Computed values

According to PBEsol, ZnSi3 (P-6m2) has a DOS near EF (about ±0.2 eV) of 0.377 states/eV per atom, an average electron speed at the Fermi level of 11.62 10⁵ m/s, a free-carrier plasma energy averaged over all directions of 12.75 eV, a basal-plane Drude plasma energy ħω_p of 13.29 eV, a Drude ħω_p (c-axis component) of 11.59 eV and a direction-averaged ρλ of 4.644 10⁻¹⁶ Ω m². According to r2SCAN, MgScSn2 (P4/mmm) has a DOS near EF (about ±0.2 eV) of 0.513 states/eV per atom, a free-carrier plasma energy averaged over all directions of 6.320 eV, a basal-plane Drude plasma energy ħω_p of 6.695 eV, a Drude ħω_p (c-axis component) of 5.492 eV, a direction-averaged ρλ of 10.71 10⁻¹⁶ Ω m² and a ρ0λ within the basal plane of 9.815 10⁻¹⁶ Ω m². At the r2SCAN level, CaMg2Ag2 (No. 139) (under biaxial strain of -1% in the (100) plane) shows a DOS near EF (about ±0.2 eV) of 0.464 states/eV per atom. According to rVV10+SOC, Cd2Au3Si (No. 166) has a DOS near EF (about ±0.2 eV) of 0.372 states/eV per atom. According to r²SCAN+rVV10, Ni2AuGa (P4/mmm) (+1.2% biaxial strain in the (001) plane) has a DOS near EF (about ±0.2 eV) of 0.414 states/eV per atom, an average electron speed at the Fermi level of 2.438 10⁵ m/s, a strain energy of 2.057 meV per atom and an avg. in-plane stress (+ = tension) of 2.127 GPa. At the HSE06 level, ZnSc4Zr (No. 123) shows a DOS near EF (about ±0.2 eV) of 0.749 states/eV per atom. According to AM05, ZrAgCu4 (No. 216) has a DOS near EF (about ±0.2 eV) of 0.556 states/eV per atom. According to r²SCAN+SOC, ScCuZn2 (Fm-3m) has a DOS near EF (about ±0.2 eV) of 0.350 states/eV per atom and an average electron speed at the Fermi level of 5.876 10⁵ m/s. According to rMS-RPBEl, TiIrPtNi (No. 47) (remark: doubtful: the cells may be in different spin or electronic states, so their differences needn't come from the stated change) has a DOS near EF (about ±0.2 eV) of 0.757 states/eV per atom and an average electron speed at the Fermi level of 2.817 10⁵ m/s. At the PBEsol level, PbSiAs2 (No. 122) shows a DOS near EF (about ±0.2 eV) of 0.044 states/eV per atom. According to BEEF-vdW, Li3Sn (No. 225) (at p = 3 GPa) has a DOS near EF (about ±0.2 eV) of 0.300 states/eV per atom and an average electron speed at the Fermi level of 8.605 10⁵ m/s. According to vdW-DF2, Sc3RhNi2 (No. 123) has a DOS near EF (about ±0.2 eV) of 0.671 states/eV per atom, a polycrystalline shear modulus in the Voigt-Reuss-Hill approximation of 40.87 GPa, a polycrystalline Young's modulus (Hill) of 108.6 GPa, a C11 of 163.4 GPa, a C12 of 74.89 GPa and a C13 of 79.11 GPa. At the HISS level, LaCu2GeSi (No. 107) shows a DOS near EF (about ±0.2 eV) of 0.225 states/eV per atom, a polycrystalline shear modulus in the Voigt-Reuss-Hill approximation of 70.21 GPa, a polycrystalline Young's modulus (Hill) of 172.5 GPa, a C11 of 198.3 GPa, a C12 of 45.14 GPa and a C13 of 76.34 GPa. According to rSCAN, ZrMo3CN3 (No. 38) (at the lattice parameters of ZrNb3CN3) has a DOS near EF (about ±0.2 eV) of 0.615 states/eV per atom. According to PBEsol, Mn2AlB2 MAB phase (under biaxial strain of +3% in the (001) plane) has a DOS near EF (about ±0.2 eV) of 0.576 states/eV per atom, a spin polarization around the Fermi energy of 11.64 %, a highest spin magnetic moment among all atomic sites of 0.518 μ_B, a strain energy of 25.08 meV per atom and an avg. in-plane stress (+ = tension) of 13.90 GPa. As measured, unstrained Mn2AlB2 (Cmmm) has an ordered moment of 0.71 μB (for Mn, 1.6 K, neutron powder diffraction). At the optB86b-vdW level, NbW3 (No. 71) (at p = 2 GPa) shows a DOS near EF (about ±0.2 eV) of 0.394 states/eV per atom and an average electron speed at the Fermi level of 7.819 10⁵ m/s.